Simulation summary

- cubic Laves phase GdAl2: r2SCAN, Reuss's bound at 300 K compression modulus 78 GPa; vs observed: bulk modulus 80 GPa
- pyrite-type nickel disulfide: r2SCAN+rVV10 compression modulus 98 GPa; vs observed: bulk modulus 109 GPa (vaesite, isothermal, linear P-V fit to 4 GPa, static compression)
- rhombohedral praseodymium aluminate [R-3c, no. 167]: DFT-PBEsol G (polycrystalline average) 114 GPa, isotropic Young's modulus 288 GPa, ν (polycrystalline) 0.259, elastic stiffness coefficient c11 353 GPa, elastic stiffness coefficient c12 140 GPa, elastic stiffness coefficient c13 103 GPa
- cubic iron(II,III) oxide: r2SCAN+rVV10 a-axis length 8.332 Å; vs observed: a = 8.396 Å (inverse spinel)
- SrGeO3 [Pm-3m]: PBE0 (remark: of the electrons alone, at long wavelengths) refraction index 1.99, optical birefringence 0.000
- monoclinic barium azide [P21/m, no. 11]: BLYP static relative permittivity 8.3; vs observed: static permittivity 7.7
- tetragonal Eu1 Pd2 Si2 [I4/mmm, no. 139]: rVV10 formation energy -0.77 eV per atom
- chalcopyrite AgGaS2 [I-42d], on the r2SCAN structure: HSE06 with spin-orbit coupling calculated smallest direct band-gap energy E_g,dir 2.24 eV; vs observed: band gap 2.73 eV